Simulation summary

With PBE0@PBE, we obtain for C3Si [R3m] (+1.5% biaxial strain in the (0001) plane, other dimensions held) a calculated lowest direct bandgap of 4.924 eV.
With vdW-DF-C09, we obtain for O2PbSn [Cmc21] (+3% biaxial strain in the (001) plane) a calculated lowest direct bandgap of 1.316 eV.
Calculations on GeSeSnTe [P4mm] (+1.5% uniaxial strain along [100]) with DFT-r2SCAN (remark: doubtful: the gap is so narrow that the bands may be crossed or inverted) yield a calculated lowest direct bandgap of 0.161 eV.
With r2SCAN+rVV10, we obtain for In3GaSe3S [P3m1] (+2% biaxial strain in the (0001) plane) a calculated lowest direct bandgap of 0.473 eV.
Calculations on GePb3Se3Te [Cm] with HSEsol yield a calculated lowest direct bandgap of 0.540 eV.
Calculations on Heusler TiFe2Sn [Fm-3m] (+1.12% shear strain between [001] and [110]) with DFT-r2SCAN yield a calculated lowest direct bandgap of 0.400 eV.
With HSE06@PBE, we obtain for indium monotelluride (InTe) [C2/m] (remark: doubtful: the step to a band edge, which was taken from another method's bands, may not hold here) a calculated lowest direct bandgap of 0.618 eV. In experiments on InTe (I4/mcm), the band gap is 0.22 eV (polycrystal, optical absorption).
With DFT-PBEsol, we obtain for BaO6SrZr2 [Amm2] (-0.5% uniaxial strain along [001]) a calculated lowest direct bandgap of 3.500 eV.
Calculations on AlN5Sc4 [R-3m] (+1% biaxial strain in the (0001) plane) with DFT-PBE yield a calculated lowest direct bandgap of 1.372 eV.
With DFT-PBEsol, we obtain for Al2Ga2InP6Y [Cm] a calculated lowest direct bandgap of 1.213 eV.
Calculations on zinc-blende GaP [F-43m] with HSE06@PBE yield a calculated lowest direct bandgap of 2.424 eV. In the lab, it shows a smallest direct gap of 2.78 eV (298 K, at zone centre).
With PBE+D4, we obtain for AlGa2InSe4 [P3m1] (+1% biaxial strain in the (0001) plane) a calculated lowest direct bandgap of 0.630 eV.